Crystal; Space group; System; Functional; Remark; Result; experiment
rock-salt EuS; Fm-3m; -; rev-vdW-DF2; -; unit-cell parameter a 5.794 angstrom; a = 5.968 Å (cubic, 298.15 K)
rubidium lead chloride (RbPb2Cl5); P21/c, no. 14; -; B3LYP; -; volume per atom 35.0 Å3/atom; -
intermetallic HoPt3; Pm-3m, no. 221; -; rVV10; -; formation energy per atom -1.04 eV atom⁻¹; -
cadmium chloride (CdCl2); R-3m, no. 166; cell and ions relaxed in r2SCAN+rVV10; QSGW with the vertex; -; calculated minimum direct energy gap 6.39 eV; band gap 6.4 eV (single crystal, near-normal-incidence reflectance)
rutile tin dioxide; -; -; r²SCAN; -; unit-cell parameter a 4.763 angstrom; a = 4.74, c = 3.187 Å (powder, room-temperature XRD)
kesterite Cu2ZnGeS4; I-4; -; BLYP; -; calculated minimum direct energy gap 0.19 eV; band gap 2.11 eV (10 K, optical transmission)
Ti3AlC2; P63/mmc; -; optB86b-vdW; -; formation energy per atom -0.85 eV atom⁻¹; -
red bronze KMo3O9; C2/m, no. 12; -; optB88-vdW; -; Mo spin magnetic moment ms 0.00 μB; -
Be2(BO3)(OH); Pbca, no. 61; -; PBE+D3; -; electronic dielectric constant 2.66; -
Fe2TiO4; Imma; -; AM05; -; "G (polycrystalline average) 46.9 GPa; isotropic Young's modulus 129 GPa; Poisson's ratio (polycrystalline average) 0.375"; -
monazite-type europium phosphate; -; -; PBE+D3; -; bulk elastic modulus 103 GPa; bulk modulus 127 GPa (polycrystal)
Al2W3O12; Pbcn; -; PBE0; -; "G (polycrystalline average) 43.8 GPa; isotropic Young's modulus 108 GPa; Poisson's ratio (polycrystalline average) 0.234; second-order elastic constant C11 100 GPa; second-order elastic constant C12 26.7 GPa; second-order elastic constant C13 29.1 GPa"; -
V2GeC; P63/mmc; -; PBE0; -; volume per atom 11.4 Å3/atom; -
nickel niobate (NiNb2O6); Pbcn, no. 60; -; BLYP; -; "unit-cell parameter a 14.255 angstrom; b-axis length 5.823 angstrom; c 5.112 angstrom"; a = 14.022, b = 5.675, c = 5.015 Å (diffraction, on the paper's own axes)
lanthanum copper manganese sulfide (La4Cu6MnS10); P-1, no. 2; -; HSEsol; -; "unit-cell parameter a 6.544 angstrom; b-axis length 7.247 angstrom; c 8.714 angstrom; unit cell angle ∠(b, c) 83.47 deg; β 74.43 deg; unit-cell parameter γ 89.94 deg"; -
spinel zinc ferrite; Fd-3m, no. 227; -; HSE06+D3; without LO-TO splitting; highest optical phonon frequency at Γ 694 1/cm; highest zone-centre phonon 647 cm⁻¹ (spinel, 300 K, Raman spectroscopy)
ottemannite Sn2S3; Pnma; -; optB86b-vdW; -; "unit-cell parameter a 8.868 angstrom; b-axis length 3.795 angstrom; c 13.982 angstrom"; a = 8.878, b = 3.751, c = 14.02 Å (diffraction, on the paper's own axes)
tetragonal sodium thioantimonate; -; -; r2SCAN+D4; the highest polar mode's; ωTO(Γ) 394 1/cm; -
K2FeGe3Se8; P21, no. 4; -; PBE+U; -; "unit-cell parameter a 7.577 angstrom; b-axis length 12.999 angstrom; c 17.921 angstrom; β 96.90 deg"; -
perovskite YTiO3; Pnma, no. 62; -; BEEF-vdW; -; net spin moment 0.20 μ_B/atom; saturation moment per atom 0.16 μB (orthorhombic GdFeO3-type perovskite, single crystal, magnetometry)
intermetallic YCu2; Imma, no. 74; -; LAK; -; volume per atom 18.7 Å3/atom; volume 18.07 Å³/atom (diffraction)
NaCl-type ytterbium monosulfide; -; -; PBE+D3; the same as its TO mode, since it is a metal in this method; LO(Γ) frequency 239 1/cm; zone-centre LO phonon 276 cm⁻¹ (77 K, IR)
inverse spinel NiFe2O4; Imma; -; BLYP; -; bulk elastic modulus 161 GPa; NiFe2O4 (spinel, Fd-3m): bulk modulus 182 GPa
P-phase sodium niobate; Pbcm, no. 57; r²SCAN-relaxed geometry; DD-r2SCANH with spin-orbit coupling; -; calculated minimum direct energy gap 4.53 eV; smallest direct gap 4.45 eV (295 K, spectroscopic ellipsometry)